DFT results

Task: estimate the revPBE result for rock-salt TiN (Fm-3m) (+3% uniaxial strain along [001]).
Answer: calculated band gap 0.00 eV
In experiments on unstrained TiN (rock-salt (B1), Fm-3m), the band gap is 0 eV (a metal, no gap).

Task: estimate the PET-MAD-S 1.6+D3(BJ) (machine-learned potential) result for zinc blende aluminium antimonide ((001) biaxial strain, ε = -3.6%).
Answer: volume 28.0 Å³ per atom
In the lab, unstrained AlSb (F-43m) shows a volume of 28.86 Å³/atom (diffraction).

Q: What does GGA-PBEsol give for trigonal GaAlN₂ (P3m1) ((112̄0) biaxial strain, ε = -1%)?
A: The static dielectric constant is 9.3.

Task: estimate the GGA-PBEsol result for orthorhombic HfSnO₄ (Pmmm) (with the lattice vectors of HfTiO₄).
Answer: hole mass (harmonic mean over directions) 1.566 m_e

Q: What does EAM (force field) give for purple plague (gold dialuminide) ([001] axis strained uniaxially by -0.8%)?
A: The lowest optical phonon at the zone centre (negative if imaginary) is 163.7 cm⁻¹.

Task: estimate the rev-vdW-DF2 result for CuGe2Zn3O6 (P4mm) (at 3 GPa).
Answer: lattice constant a 3.835 Å, lattice constant c 10.77 Å, density 5.252 g/cm³, mean distance to the nearest neighbour 2.020 Å, shortest distance from O to its first shell of neighbours 1.950 Å and longest distance from O to its first shell of neighbours 2.145 Å

Task: estimate the PET-OMAD-S (machine-learned potential) result for orthorhombic IrNiGe₂ (Pmn2₁) (+3% biaxial strain in (001), no Poisson relaxation).
Answer: energy relative to the unstrained cell 29.80 meV/atom and mean in-plane stress, positive in tension 10.28 GPa

Task: estimate the MACE-MPA-0 (machine-learned potential) result for rhombohedral MgGa₂Sb₂ (R3̄m) (remark: without LO-TO splitting).
Answer: highest zone-center phonon 192 cm⁻¹

Q: What does r²SCAN give for orthorhombic NbMoSi₄ (Cmmm) (with the lattice vectors of CoMoSi₄)?
A: The calculated band gap is 0.00 eV.

Q: What does WC give for Ba2LaCu3O7 (Pmmm) (+2% biaxial strain in the (001) plane, other dimensions held)?
A: The density of states within about 0.4 eV of the Fermi level is 0.548 states/eV per atom.

Task: estimate the GGA-PBE result for tetragonal InGaY₂N₄ (P4̄2m).
Answer: volume 16.0 Å³ per atom

Q: What does GGA-PBE give for tetragonal TaRu₂Al (P4/mmm) (under +3.6% shear between [100] and [001])?
A: The density of states within about 0.2 eV of the Fermi level is 0.245 states/eV per atom, the mean Fermi velocity is 4.433 10⁵ m/s, the energy relative to the unstrained cell is 6.516 meV/atom and the shear stress is 3.888 GPa.